Calculations on scheelite-type scandium vanadate with DFT-LDA yield a calculated band gap of 2.4 eV. As measured, ScVO4 (I41/amd) has an optical gap of 3.49 eV (77 K, lowest band of the luminescence excitation spectrum).

Calculations on CaCrMnP2 (I-4m2) (+3% biaxial strain in the (100) plane, other dimensions held) with SCAN+rVV10 yield a calculated band gap of 0.0 eV.

With rev-vdW-DF2, we obtain for BaCu2GeSe4 (I222) (-0.75% biaxial strain in the (001) plane) a calculated band gap of 0.0 eV. When unstrained BaCu2GeSe4 (P31) is measured, the band gap is 1.91 eV (powder, optical).

Calculations on cubic Ag$_3$NbSe$_4$ (P-43m, No. 215) with DD-PBE0 yield a calculated band gap of 2.6 eV.

With GGA-PBEsol, we obtain for trigonal ordered Sn$_{0.25}$Ge$_{0.75}$ (P3m1, No. 156) a calculated band gap of 0.0 eV.

With HSEsol, we obtain for trigonal In$_4$NAs$_3$ (P3m1, No. 156) (on the lattice of In4NP3) a calculated band gap of 0.0 eV.

With HSE, we obtain for rhombohedral GaSnO$_2$ (R-3m, No. 166) a calculated band gap of 0.0 eV.

With r²SCAN, we obtain for rhombohedral ScAsS$_3$ (R3c, No. 161) a calculated band gap of 1.9 eV.